Formula; Space group; Case; Functional; Remark; Result; measured
C11b niobium disilicide; -; ε_biax = +0.5% in the (001) plane; GGA-PBE; -; volume 14.9 Å³/atom; unstrained NbSi2 (P6222): volume 14.60 Å³/atom (diffraction)
K6BiAs; P4/mmm, No. 123; -; GGA-PBEsol; -; formation energy -0.32 eV/atom; -
Sn2SeTe; R-3m, No. 166; -; GGA-PBE; -; volume 30.3 Å³/atom; -
wurtzite GaN; P63mc; +1% uniaxial strain along [1-100]; GGA-PBE; -; "energy relative to the unstrained cell 0.970 meV/atom; uniaxial stress, positive in tension 2.752 GPa"; -
La3Tl; Pm-3m; +0.5% biaxial strain in the (001) plane; LDA+SOC; -; density of states within about 0.2 eV of the Fermi level 1.364 states/eV per atom; -
calcite-type GaBO3; R-3c; -; GGA-PBE; doubtful; hole mass (harmonic mean over directions) 1.398 m_e; -
SiO2 (silicon(IV) oxide); Pna2_1, No. 33; -; GGA-PBEsol; -; longest distance from O to its first shell of neighbours 1.620 Å; -
Ba2YZn4O8; Cmmm, No. 65; -; rev-vdW-DF2; doubtful: the average over energy may be far from the value at the Fermi level itself, and can even change the other way; density of states within about 0.4 eV of the Fermi level 0.212 states/eV per atom; -
CdPbSSe; R3m, No. 160; -; HSE; -; computed band gap 1.90 eV; -
Mn3Fe3Ge2; R-3m, No. 166; -; GGA-PBE; doubtful; volume 11.8 Å³/atom; -
Pb2ZnS2Te; I4mm, No. 107; -; PET-OMAD-S (machine-learned potential); -; volume 27.5 Å³/atom; -
Zn2HfSnO6; P2_1/c, No. 14; -; MACE-MPA-0 (machine-learned potential); -; volume 11.5 Å³/atom; -
hexagonal Ni2In; P63/mmc; -; GGA-PBEsol; -; volume 13.8 Å³/atom; volume 12.97 Å³/atom (diffraction)
La2CdSnO6; P2_1/c, No. 14; +1.2% [100]/[010] shear strain; GGA-PBEsol; -; "mean distance to the nearest neighbour 2.146 Å; shortest distance from Cd to its first shell of neighbours 2.182 Å; longest distance from Cd to its first shell of neighbours 2.401 Å"; -
InAl3O6; R3, No. 146; -; GGA-PBEsol; -; electron effective mass 0.36 m_e; -
Hf3Si3N8; R-3m; -; PET-MAD-S 1.6 (machine-learned potential); -; formation energy -1.27 eV/atom; -